DFT results

crystal  space group  observed  theory  result
monoclinic InSiO<sub>2</sub>(AsO<sub>4</sub>)  C2  -  hybrid DFT (HSE06)  calculated minimum direct band gap 4.92 eV; calculated SOC-corrected band gap 4.78 eV
rhombohedral LuYCl<sub>6</sub>  R-3  -  hybrid DFT (HSE06)  calculated minimum direct band gap 6.26 eV
LaCdON  R-3m  -  hybrid DFT (HSE06)  calculated minimum direct band gap 1.85 eV
monoclinic Sc<sub>2</sub>ZrO<sub>5</sub>  C2/c  -  hybrid DFT (HSE06)  calculated minimum direct band gap 5.64 eV
monoclinic BiCu<sub>2</sub>SbS<sub>4</sub>  Cm  -  hybrid DFT (HSE06)  calculated minimum direct band gap 1.61 eV
tetragonal Cs<sub>4</sub>In<sub>5</sub>TaSe<sub>12</sub>  I-42m  -  hybrid DFT (HSE06)  calculated minimum direct band gap 2.17 eV; calculated SOC-corrected band gap 2.06 eV; density 4.48 g/cm^3; energy above the convex hull of competing phases 32 meV atom⁻¹
monoclinic KBaBi(BO<sub>3</sub>)<sub>2</sub>  C2/m  -  hybrid DFT (HSE06)  calculated minimum direct band gap 4.31 eV
monoclinic Ga<sub>8</sub>O<sub>11</sub>F<sub>2</sub>  C2/m  -  hybrid DFT (HSE06)  calculated minimum direct band gap 4.15 eV; calculated SOC-corrected band gap 4.15 eV
Li4Ca3Si2N6  C2/c  -  DFT (r2SCAN)  calculated minimum direct band gap 3.17 eV
LT-magnesium nickel hydride  -  band gap = 1.68 eV (low-temperature monoclinic, powder, resistivity and reflection)  hybrid DFT (HSE06)  calculated minimum direct band gap 2.63 eV
trigonal Al<sub>4</sub>AsP<sub>3</sub>  P3m1  -  hybrid DFT (HSE06)  calculated minimum direct band gap 2.85 eV; calculated SOC-corrected band gap 2.28 eV
orthorhombic CuHg<sub>2</sub>Be<sub>2</sub>GaTe<sub>6</sub>  P222<sub>1</sub>  -  hybrid DFT (HSE06)  calculated minimum direct band gap 1.53 eV
monoclinic AuP<sub>5</sub>O<sub>13</sub>  Pc  -  hybrid DFT (HSE06)  calculated minimum direct band gap 3.73 eV; calculated SOC-corrected band gap 3.58 eV
tetragonal CdZnF<sub>4</sub>  I4<sub>1</sub>/a  -  hybrid DFT (HSE06)  calculated minimum direct band gap 5.96 eV; calculated SOC-corrected band gap 5.87 eV
orthorhombic CsB<sub>2</sub>C<sub>4</sub>N  Amm2  -  r2SCAN+rVV10  calculated minimum direct band gap 0.67 eV
RbPaBr6  R-3m  -  hybrid DFT (HSE06)  calculated minimum direct band gap 3.18 eV; calculated SOC-corrected band gap 2.96 eV
monoclinic Ca<sub>8</sub>(OH)<sub>14</sub>Te·H<sub>2</sub>O  Cm  -  hybrid DFT (HSE06)  calculated minimum direct band gap 3.85 eV
MoTiNa2O6  No. 163  -  DFT (r2SCAN)  calculated minimum direct band gap 3.03 eV
orthorhombic Mn<sub>3</sub>MoN<sub>4</sub>  Pmn2<sub>1</sub>  -  hybrid DFT (HSE06)  calculated minimum direct band gap 2.65 eV; calculated SOC-corrected band gap 2.58 eV; density 5.09 g/cm^3; energy above the convex hull of competing phases -37 meV atom⁻¹
cubic PaCoSn  F-43m  -  hybrid DFT (HSE06)  calculated minimum direct band gap 1.41 eV; calculated SOC-corrected band gap 0.66 eV
orthorhombic perovskite calcium manganite  -  band gap = 1.55 eV (onset of optical conductivity)  r2SCAN+U  calculated minimum direct band gap 1.62 eV
tetragonal vanadium pentafluoride  P-4  -  hybrid DFT (HSE06)  calculated minimum direct band gap 4.87 eV
rhombohedral Sr<sub>2</sub>TeSe  R-3m  -  hybrid DFT (HSE06)  calculated minimum direct band gap 3.21 eV; calculated SOC-corrected band gap 2.25 eV
monoclinic LaAsP<sub>4</sub>  P2<sub>1</sub>/m  -  hybrid DFT (HSE06)  calculated minimum direct band gap 1.40 eV; calculated SOC-corrected band gap 0.63 eV
CdSiP2  Pca21  CdSiP2 (I-42d): smallest direct gap = 2.71 eV (300 K, reflectance spectra); CdSiP2 (chalcopyrite, I-42d): band gap = 2.2 eV (298 K)  hybrid DFT (HSE06)  calculated minimum direct band gap 2.22 eV; calculated SOC-corrected band gap 2.22 eV
beta-boron oxide  -  density = 3.11 g/cm³ (B2O3-II)  hybrid DFT (HSE06)  calculated minimum direct band gap 10.89 eV; density 3.11 g/cm^3
tetragonal CsInO<sub>2</sub>  I-42d  -  hybrid DFT (HSE06)  calculated minimum direct band gap 3.42 eV; calculated SOC-corrected band gap 3.42 eV; density 5.47 g/cm^3; energy above the convex hull of competing phases -21 meV atom⁻¹
orthorhombic LiCdInI<sub>4</sub>  Pnma  -  hybrid DFT (HSE06)  calculated minimum direct band gap 2.68 eV; calculated SOC-corrected band gap 2.43 eV
rhombohedral CuBeAlO<sub>3</sub>  R-3m  -  hybrid DFT (HSE06)  calculated minimum direct band gap 3.70 eV
orthorhombic Ag<sub>3</sub>Hg(AsO<sub>4</sub>)Te  P2<sub>1</sub>2<sub>1</sub>2<sub>1</sub>  -  DFT (r2SCAN)  calculated minimum direct band gap 0.58 eV
tetragonal Hg<sub>2</sub>SnSe<sub>4</sub>  I-4  -  hybrid DFT (HSE06)  calculated minimum direct band gap 1.01 eV; calculated SOC-corrected band gap 0.87 eV
zinc-blende GaAs  F-43m  band gap = 1.4 eV (cubic, 298 K), band gap = 1.4 eV (zincblende), density = 5.32 g/cm³ (cubic, 298 K)  hybrid DFT (HSE06)  calculated minimum direct band gap 1.28 eV; calculated SOC-corrected band gap 1.17 eV; density 5.24 g/cm^3; energy above the convex hull of competing phases -451 meV atom⁻¹